Calculated properties

Compound, Symmetry, Method, Mean atomic volume [Å^3/atom], expt.
hexagonal close-packed zinc, -, DFT (PBEsol), 14.1, volume 15.21 Å³/atom (diffraction)
HfO₄Sn, "Cmmm, orthorhombic", PET-OMat-S (machine-learned potential), 12.7, -
NiCuAl2, P4/mmm, DFT (PBE), 12.7, -
B2 AuLu, -, PET-OMat-S (machine-learned potential), 21.9, volume 21.35 Å³/atom (diffraction)
BaEuO₂, "P4/mmm, tetragonal", MACE-MPA-0 (machine-learned potential), 19.5, -
beta-germanium nitride, -, PET-OMat-S (machine-learned potential), 12.7, -
HfTi3N2, Amm2, DFT (PBEsol), 12.8, -
AsB₂N, "P4̄m2, tetragonal", PET-OMAD-S+D3(BJ) (machine-learned potential), 9.3, -
Al2Ga4P3As3, Cm, GFN1-xTB (tight binding), 22.5, -
Be₆S₅Te, "Cm, monoclinic", DFT (PBEsol), 15.4, -
ordered Zr₀.₂₅Ti₀.₇₅S₂, "Cmmm, orthorhombic", PBE+U, 21.2, -
SrSi2, I41/amd, SevenNet-l3i5 (machine-learned potential), 22.9, volume 22.63 Å³/atom (diffraction)